[DFT (r2SCAN)] NaRhO2 (Fd-3m): atomic volume = 10.7 Å^3/atom; vs expt.: NaRhO2 (R-3m): volume = 10.75 Å³/atom (diffraction)
[r2SCAN+U] Rb2NiPtF6 (P4/mmm): formation energy from the elements = -2.22 eV per atom
[r2SCAN+U] FeIn2GaO6 (P-6m2): calculated smallest direct gap = 2.22 eV
[DFT (r2SCAN)] TaNiIr2 (Cmcm): atomic volume = 14.0 Å^3/atom
[DFT (r2SCAN)] Ru2VSb (Fm-3m): atomic volume = 15.1 Å^3/atom
[DFT (r2SCAN)] Cd3Sb5O14 (P1): calculated density = 6.81 g/cm3, atomization energy per atom = 3.99 eV per atom, D(EF) = 0.072 per eV per atom
[hybrid DFT (HSE06)] LiBO2 (P21): calculated band gap = 7.25 eV; vs expt.: LiBO2 (P21/c): optical gap = 7.56 eV (vacuum-UV transmission cutoff)
[DFT (r2SCAN)] AgCu3ZrTe4 (P-43m): atomic volume = 27.0 Å^3/atom
[DFT-PBE] Pr4O4Se3 (Amm2): atomic volume = 20.9 Å^3/atom; vs expt.: volume = 20.11 Å³/atom (293 K, diffraction)
[r2SCAN+rVV10] Na3CuF4 (Cm): formation energy from the elements = -2.52 eV per atom
[DFT-PBE] LaLuO3 (R-3c): formation energy from the elements = -3.41 eV per atom
[LDA against the same structure] FePO4 (C222), compare: structure: LDA energy above the lower-energy polymorph in the trial report = 49 meV per atom
[DFT-PBE] LuPd2Sn (Fm-3m): G = 28.4 GPa, Young's modulus E = 79 GPa
[DFT-PBE] K3TaTe4 (P-42_1c): atomic volume = 41.0 Å^3/atom
[DFT (r2SCAN)] NaBiV2O6 (I4mm): formation energy from the elements = -2.25 eV per atom
[r2SCAN+rVV10] Cr2S2IBr (Pmm2): largest local moment = 2.81 μ_B, saturation magnetisation μ_0M_s = 0.49 T, E(lowest non-FM order) − E(FM) = 0.0 meV per magnetic atom